At the r2SCAN meta-GGA level, NaMgAlS3 (space group C2/c) shows an average volume per atom of 21.1 Å3/atom.
Experiment gives unstrained AlAg (R-3m) a volume of 17.18 Å³/atom (diffraction). At the PBE+D4 level, AlAg (space group C2/m) (+1% biaxial strain parallel to (100)) shows an average volume per atom of 16.4 Å3/atom.
At the r2SCAN meta-GGA level, LiAgO (space group F-43m) shows an average volume per atom of 12.7 Å3/atom.
At the DFT (PBEsol) level, Sn4Ge3Si5 (space group Cm) (at 6 GPa) shows an average volume per atom of 24.5 Å3/atom.